## CrSbS4, 2D form
rev-vdW-DF2 results
remark: not the ground state
D(E) averaged from about 0.4 eV below to about 0.4 eV above EF: 0.401 states/eV per atom
spin polarisation in the vicinity of the Fermi level: 63.20 %
largest atomic spin magnetic moment: 2.546 μB

## ZrTeSe [P-3m1]
HSE06 hybrid DFT results
D(E) averaged from about 0.4 eV below to about 0.4 eV above EF: 0.167 states/eV per atom

## Zr4Ti4Ag3Hg [I4mm]
r2SCAN meta-GGA results
D(E) averaged from about 0.4 eV below to about 0.4 eV above EF: 0.806 states/eV per atom

## HfWO4 [P4/nmm], (001)-plane biaxial strain: +2%, cell clamped out of plane
GGA-PBEsol results
D(E) averaged from about 0.4 eV below to about 0.4 eV above EF: 0.676 states/eV per atom
strain energy per atom: 17.63 meV atom⁻¹
mean in-plane stress σ∥ (positive = tensile): 13.95 GPa

## Zr3Ge2SiN8 [R3m]
GGA-PBEsol results
D(E) averaged from about 0.4 eV below to about 0.4 eV above EF: 0.146 states/eV per atom

## Se [Cmme], at 3 GPa
rVV10 results
D(E) averaged from about 0.4 eV below to about 0.4 eV above EF: 0.314 states/eV per atom

## high-temperature trivanadium pentoxide, at 2.5 GPa
r2SCAN meta-GGA results
D(E) averaged from about 0.4 eV below to about 0.4 eV above EF: 0.489 states/eV per atom
spin polarisation in the vicinity of the Fermi level: 99.91 %
largest atomic spin magnetic moment: 1.736 μB
experimental value: V3O5 (P2/c) at ambient pressure: ordered moment 1.05 μB (for V, 1.5 K, neutron powder diffraction)

## PtNi5Al6 [Cmmm]
GGA-PBEsol results
D(E) averaged from about 0.4 eV below to about 0.4 eV above EF: 0.429 states/eV per atom

## CuAsN2 [C2]
r2SCAN meta-GGA results
D(E) averaged from about 0.4 eV below to about 0.4 eV above EF: 0.422 states/eV per atom
energy relative to the I-42d ordering: 138.7 meV atom⁻¹

## AgAu4PdSn2 [Pm]
r2SCAN meta-GGA results
D(E) averaged from about 0.4 eV below to about 0.4 eV above EF: 0.334 states/eV per atom

## Nb2Sn3Pb [Fdd2]
r2SCAN meta-GGA results
D(E) averaged from about 0.4 eV below to about 0.4 eV above EF: 0.506 states/eV per atom

## CsCrS2 [Immm], spins alternating (001) planes
GGA-PBEsol results
D(E) averaged from about 0.4 eV below to about 0.4 eV above EF: 0.746 states/eV per atom
largest atomic spin magnetic moment: 0.346 μB
E − E(FM start): 1.50 meV per Cr atom